We ran DFT (PBEsol) on cubic PdSe2 (+0.75% biaxial strain in the (110) plane) and found that its density of states within about 0.4 eV of the Fermi level is 0.580 states/eV per atom, its energy relative to the unstrained cell is 0.790 meV/atom and its mean in-plane stress, positive in tension is 0.869 GPa. We ran DFT (PBE) on tin vanadium selenide (SnVSe4) [Pc, no. 7] and found that its density of states within about 0.4 eV of the Fermi level is 0.444 states/eV per atom, its spin polarisation near the Fermi level is 57.71 % and its largest spin moment on one atom is 1.231 μB. We ran DFT (PBE) on manganese germanide (Mn5Ge3) [P6_3/mcm, no. 193] (on the lattice of Mn5Si3) and found that its density of states within about 0.4 eV of the Fermi level is 0.872 states/eV per atom, its spin polarisation near the Fermi level is -2.14 % and its largest spin moment on one atom is 2.741 μB. As measured, unstrained Mn5Ge3 (hexagonal Mn5Si3-type (D8_8), P63/mcm) has an ordered moment of 2.35 μB (powder, for Mn, 50 K, vibrating sample magnetometry). When V4W4SnSi3 [P-43m] is calculated with DFT (r2SCAN), the density of states within about 0.4 eV of the Fermi level is 0.691 states/eV per atom, the spin polarisation near the Fermi level is -18.35 % and the largest spin moment on one atom is 1.695 μB. When cobalt nickel silicide (CoNiSi4) [P4/mmm, no. 123] is calculated with DFT (PBE), the density of states within about 0.4 eV of the Fermi level is 0.201 states/eV per atom and the energy relative to the R-3m order is -3.404 meV/atom. We ran AM05 on TaNbC2 [P-6] (+2.25% uniaxial strain along [0001]) and found that its density of states within about 0.4 eV of the Fermi level is 0.540 states/eV per atom. When Hf2Ti3Mo3N8 [Pm] (at 15 GPa) is calculated with DFT (PBEsol), the density of states within about 0.4 eV of the Fermi level is 0.368 states/eV per atom. When intermetallic Au2CuSn3 [C2/m, no. 12] (+1.5% biaxial strain in the (001) plane, other dimensions held) is calculated with DFT (LDA), the density of states within about 0.4 eV of the Fermi level is 0.396 states/eV per atom. We ran DFT (PBEsol) on cobalt nickel silicide (Co2Ni3Si10) [Immm, no. 71] (+1.6% uniaxial strain along [010]) and found that its density of states within about 0.4 eV of the Fermi level is 0.172 states/eV per atom, its energy relative to the unstrained cell is 1.629 meV/atom and its uniaxial stress, positive in tension is 2.375 GPa. We ran DFT (PBE) on intermetallic MnLi [Pm-3m, no. 221] (remark: doubtful) and found that its density of states within about 0.4 eV of the Fermi level is 1.069 states/eV per atom. When hafnium zirconium tantalum oxide (Hf2ZrTaO8) [Pmm2, no. 25] is calculated with DFT (PBE) (remark: doubtful), the density of states within about 0.4 eV of the Fermi level is 0.292 states/eV per atom. We ran DFT (r2SCAN) on zirconium titanium nitride (ZrTi5N6) [C2/m, no. 12] (-1% biaxial strain in the (001) plane) and found that its density of states within about 0.4 eV of the Fermi level is 0.407 states/eV per atom, its energy relative to the unstrained cell is 3.555 meV/atom and its mean in-plane stress, positive in tension is -5.604 GPa. When rubidium tungsten oxide (RbW2O6) [Fd-3m, no. 227] (+1.6% biaxial strain in the (001) plane) is calculated with RPBE (remark: doubtful: the average over energy may be far from the value at the Fermi level itself, and can even change the other way), the density of states within about 0.4 eV of the Fermi level is 0.503 states/eV per atom. When tungsten molybdenum nitride (WMo3N4) [Cmce, no. 64] is calculated with DFT (PBEsol) (remark: doubtful: the cells may differ in a second way, such as a distortion that only some of them made, so their differences needn't come from the stated change), the density of states within about 0.4 eV of the Fermi level is 0.471 states/eV per atom. When yttrium molybdenum sulfide (YMo6S8) [R-3, no. 148] is calculated with DFT (LDA) (remark: doubtful), the density of states within about 0.4 eV of the Fermi level is 0.275 states/eV per atom. When tantalum tungsten molybdenum nitride (Ta3WMo4N4) [P4mm, no. 99] (-1.5% biaxial strain in the (001) plane) is calculated with DFT (LDA), the density of states within about 0.4 eV of the Fermi level is 0.290 states/eV per atom. We ran DFT (PBEsol) on lithium tungsten oxide (Li8WO6) [R-3, no. 148] (remark: doubtful) and found that its density of states within about 0.4 eV of the Fermi level is 0.454 states/eV per atom. We ran DFT (LDA) on niobium tungsten molybdenum sulfide (NbWMo2S8) [P-6m2, no. 187] (at 0.5 GPa) and found that its density of states within about 0.4 eV of the Fermi level is 0.185 states/eV per atom. We ran DFT (PBE) on spinel GeFe2O4 (+1.6% uniaxial strain along [111]) and found that its density of states within about 0.4 eV of the Fermi level is 0.486 states/eV per atom, its spin polarisation near the Fermi level is -98.89 %, its largest spin moment on one atom is 3.603 μB, its energy relative to the unstrained cell is 0.892 meV/atom and its uniaxial stress, positive in tension is 1.827 GPa. In experiments on GeFe2O4 (Fd-3m), the ordered moment is 4.05 μB (for Fe, the largest amplitude of a modulated moment, at 1.8 K, by neutron diffraction, on a powder). We ran DFT (PBEsol) on Nb5TaAsP5 [Cm, no. 8] (+2.25% shear strain between [001] and [010]) and found that its density of states within about 0.4 eV of the Fermi level is 0.258 states/eV per atom, its energy relative to the unstrained cell is 4.948 meV/atom and its shear stress is 4.464 GPa. We ran PBE+D3(BJ) on NbW3S8 [Imm2] and found that its density of states within about 0.4 eV of the Fermi level is 0.230 states/eV per atom. When Sn4S3Se4Te [P3m1] is calculated with rev-vdW-DF2, the density of states within about 0.4 eV of the Fermi level is 0.189 states/eV per atom. When AlB5P6 [Amm2, no. 38] (at 0.5 GPa) is calculated with PBE+D3(BJ), the density of states within about 0.4 eV of the Fermi level is 0.068 states/eV per atom. We ran DFT (r2SCAN) on titanium tungsten aluminum carbide (Ti2W2AlC3) [P3m1, no. 156] (+1% biaxial strain in the (0001) plane) and found that its density of states within about 0.4 eV of the Fermi level is 0.282 states/eV per atom, its energy relative to the unstrained cell is 3.602 meV/atom and its mean in-plane stress, positive in tension is 4.829 GPa. When W4TaGeSi9 [I4mm, no. 107] is calculated with DFT (LDA), the density of states within about 0.4 eV of the Fermi level is 0.203 states/eV per atom. When scandium iron germanide (ScFeGe) [P-62m, no. 189] (no spin) is calculated with DFT (PBEsol), the density of states within about 0.4 eV of the Fermi level is 0.848 states/eV per atom. We ran DFT (PBEsol) on iron antimonide (FeSb) [Cmcm, no. 63] (+1% biaxial strain in the (001) plane, other dimensions held) and found that its density of states within about 0.4 eV of the Fermi level is 0.854 states/eV per atom, its largest spin moment on one atom is 1.521 μB, its energy relative to the unstrained cell is 2.819 meV/atom and its mean in-plane stress, positive in tension is 2.670 GPa. We ran DFT (PBE) on Zr2S3Te [Pmn2_1, no. 31] (-2% biaxial strain in the (010) plane) (remark: doubtful) and found that its density of states within about 0.4 eV of the Fermi level is 0.390 states/eV per atom. When ReWS2Se2 [Pm, no. 6] (+4.5% biaxial strain in the (001) plane, other dimensions held) is calculated with DFT (LDA) (remark: doubtful: the average over energy may be far from the value at the Fermi level itself, and can even change the other way), the density of states within about 0.4 eV of the Fermi level is 0.427 states/eV per atom. When platinum nickel silicide (Pt3NiSi4) [Cmc2_1, no. 36] (-1% biaxial strain in the (001) plane) is calculated with DFT (PBEsol), the density of states within about 0.4 eV of the Fermi level is 0.255 states/eV per atom, the energy relative to the unstrained cell is 2.793 meV/atom and the mean in-plane stress, positive in tension is -3.247 GPa. We ran DFT (r2SCAN) on Si8C5Ge3 [Pm] (at 10 GPa) and found that its density of states within about 0.4 eV of the Fermi level is 0.163 states/eV per atom. We ran TPSS on lithium nickel niobium oxide (Li3Ni4NbO8) [C2/m, no. 12] (spins ferromagnetic) and found that its density of states within about 0.4 eV of the Fermi level is 0.144 states/eV per atom, its spin polarisation near the Fermi level is -2.32 % and its largest spin moment on one atom is 1.629 μB.